At the DFT-LDA level, Mn3Sn [Pm-3m] (remark: not the ground state) shows a calculated band gap of 0.00 eV. Experiment gives Mn3Sn (P63/mmc) a band gap of 0 eV (a metal, no gap).

At the HSE06+D3 level, C14Cl8S2 [P21/c] shows a calculated band gap of 3.10 eV.

According to HSE06 hybrid DFT, Sn<sub>2</sub>Mn<sub>3</sub> [Pnma, No. 62] (-1.5% (001) biaxial strain) has a calculated band gap of 0.00 eV.

According to r2SCAN meta-GGA, RuNb<sub>3</sub> [Pm-3n, No. 223] (-1% uniaxial deformation along [111]) has a calculated band gap of 0.00 eV.

At the r²SCAN+D3(BJ) level, SbAlI<sub>6</sub> [C2/m, No. 12] shows a calculated band gap of 2.26 eV.

According to r2SCAN meta-GGA, La<sub>4</sub>SiSbSe<sub>2</sub> [Imma, No. 74] has a calculated band gap of 0.00 eV.

At the HSE06 hybrid DFT level, delafossite AgInO2 [R-3m] (-3% biaxial strain in the (11-20) plane) shows a calculated band gap of 1.72 eV. Experiment gives unstrained AgInO2 (R-3m) a band gap of 2.0 eV.

According to r²SCANh, CmCl<sub>3</sub> [P6<sub>3</sub>/m, No. 176] (shear strain of +2.4% between the [11-20] and [1-100] directions) has a calculated band gap of 5.31 eV.

At the r2SCAN meta-GGA level, CaB<sub>2</sub>Se<sub>4</sub> [I4/m, No. 87] shows a calculated band gap of 2.26 eV.

At the vdW-DF level, LuGa₂Al₄P₇ [Imm2, #44] (under 1 GPa) shows a calculated band gap of 1.05 eV.

According to TPSSh, ZnN<sub>6</sub> [C2, No. 5] (at 4 gigapascals) has a calculated band gap of 3.80 eV.

At the PBEsol+DMFT level, NbFePb<sub>2</sub>O<sub>6</sub> [Fm-3m, No. 225] (+0.8% uniaxial deformation along [110]) (remark: not the ground state) shows a calculated band gap of 2.67 eV. Experimentally, unstrained PbFe0.5Nb0.5O3 (perovskite, Cm) has a band gap of 2.67 eV (ceramic).